Computed values

C1 In4 N3 (Pm-3m, cubic), lattice parameters set to Hf₄CN₃ values by PBEsol => Poisson's ratio (Voigt–Reuss–Hill average) 0.295, vL (polycrystal) 6.883 km s⁻¹, polycrystalline transverse sound velocity 3.709 km s⁻¹, Debye temperature (elastic) 545.6 K
L11 CoPt (R-3m, rhombohedral) by LDA => magnetization M 1.04 μB per atom; vs lab value: CoPt (P4/mmm): saturation moment per atom = 1.2 μB (magnetization)
Ga4 S2 Se1 Te1 (P3m1, trigonal), under uniaxial strain of +2% in the [1-100] direction, other dimensions fixed by PET-OMAD-S+D3(BJ) (machine-learned potential) => lowest Γ-point phonon frequency excluding acoustic modes (imaginary reported as negative) 22.83 cm-1
Pb₂ZrTiO₆ (lead zirconium titanium oxide) (Amm2, orthorhombic), [100] axis strained uniaxially by -2% by PBEsol (remark: doubtful) => CBM effective mass 0.48 m₀
Cd4 O8 Si1 Sn1 (P2/m, monoclinic) by r2SCAN => calculated electronic band gap 0.98 eV
Sc2GeSiO7 (Cm), -0.8% biaxial strain in the (001) plane by PBEsol => strain energy per atom 0.844 meV per atom, mean biaxial stress (tension positive) -1.463 GPa
Ta₂MoOs intermetallic (Fm-3m, cubic), +3% biaxial strain in (001), no Poisson relaxation by PBEsol => density of states within about 0.2 eV of the Fermi energy 0.284 states/eV per atom, average vF 4.892 10⁵ m/s, strain energy per atom 56.56 meV per atom, mean biaxial stress (tension positive) 17.71 GPa
MgSnZn₂O₄ (magnesium tin zinc oxide) (P-42m, tetragonal), [001] axis strained uniaxially by -1.6% by PBE => average volume per atom 14.0 Å³/atom
YNi2Si2 (I4/mmm), +1.6% uniaxial strain along [100] by r2SCAN => average volume per atom 14.9 Å³/atom; vs lab value: unstrained YNi2Si2 (I4/mmm): volume = 14.97 Å³/atom (diffraction)
CuAlPt2F12 (P-1) by r2SCAN (remark: doubtful) => CBM effective mass 2.54 m₀
Pb1 S3 Se1 W1 (P3m1, trigonal), pressure: 3 GPa by r2SCAN => density of states within about 0.2 eV of the Fermi energy 0.566 states/eV per atom
I2 Mg1 O6 (P2₁, monoclinic), [010], [001] shear strain component = +2.25% by LDA => calculated direct gap Eg,dir 3.227 eV
Sc₃Ga₂AlN₆ (scandium gallium aluminum nitride) (Cm, monoclinic), -0.8% (100) biaxial strain by SevenNet-l3i5 (machine-learned potential) => average volume per atom 12.4 Å³/atom
SrCd2As2 (P-3m1) by PET-MAD-S 1.6 (machine-learned potential) => average volume per atom 25.8 Å³/atom
As1 B2 Ga1 N2 (P3m1, trigonal) by LDA => average volume per atom 10.2 Å³/atom
Cu1 Ge1 Sb2 Te5 (P3m1, trigonal), [1-100] axis strained uniaxially by -0.5% by rev-vdW-DF2 => average volume per atom 28.2 Å³/atom
Ag2 C1 O3 (P2₁/m, monoclinic), [010] axis strained uniaxially by -2.4% by GLLB-SC => CBM effective mass 0.72 m₀
PtAg (P-6m2), +1.5% uniaxial strain along [0001] by r2SCAN => calculated electronic band gap 0.00 eV
La₂YAlO₆ (lanthanum yttrium aluminum oxide) (C2/m, monoclinic) by r2SCAN => direction-averaged hole mass mh (harmonic mean) 1.360 m₀
ReTe₂ (rhenium telluride) (P6₃/mmc, hexagonal) by TPSS (remark: doubtful: it includes the strain energy of another functional's geometry) => ΔEf 0.22 eV/atom
TaP (P-6m2), on the lattice of MoP by PBEsol => elastic stiffness c13 272.4 GPa, elastic stiffness c33 601.1 GPa, elastic stiffness c44 291.2 GPa
CoNi4Si10 (I4/m), +2% biaxial strain in the (001) plane, other dimensions held by MACE-MPA-0 (machine-learned potential) => strain energy per atom 11.33 meV per atom, mean biaxial stress (tension positive) 6.385 GPa
monoclinic LiYO2 (P21/c) by GLLB-SC (remark: doubtful) => direction-averaged hole mass mh (harmonic mean) 1.581 m₀
Al2 B1 In1 N4 (P-42m, tetragonal) by HSE06 => calculated direct gap Eg,dir 3.244 eV
simple cubic Sb, pressure: 1 GPa by PBE => electronic DOS g(EF) 0.482 states/eV per atom, average vF 16.04 10⁵ m/s
antifluorite Li₂O, +1% (111) biaxial strain by LAK => strain energy per atom 0.142 meV per atom, mean biaxial stress (tension positive) 1.634 GPa
YScInN3 (Cmmm) by PBE (remark: doubtful) => direction-averaged hole mass mh (harmonic mean) 0.250 m₀
Ti₅Co₁₁ intermetallic (P4mm, tetragonal), -0.8% (100) biaxial strain by PBEsol => density of states within about 0.4 eV of the Fermi energy 1.163 states/eV per atom, spin polarisation near the Fermi level -31.16 %, maximum site-projected spin moment 1.100 Bohr magnetons, strain energy per atom 1.195 meV per atom, mean biaxial stress (tension positive) -1.813 GPa
HfZrS4 (P-3m1) by PBE+D3(BJ) => lowest Γ-point phonon frequency excluding acoustic modes (imaginary reported as negative) 20.09 cm-1, direction-averaged optical dielectric constant 9.612, orientationally averaged refractive index in the long-wavelength limit 3.100
Fe₅Co₄Pt intermetallic (P4/mmm, tetragonal) by WC (remark: doubtful: it includes the strain energy of another functional's geometry) => ΔEf -0.05 eV/atom
Gd₂FeGa₇ intermetallic (P4mm, tetragonal) by PBE+U => magnetization M 1.28 μB per atom
L12 PdCo₃ by PET-OMat-S (machine-learned potential) => vL (polycrystal) 5.422 km s⁻¹, polycrystalline transverse sound velocity 3.012 km s⁻¹, Debye temperature (elastic) 434.8 K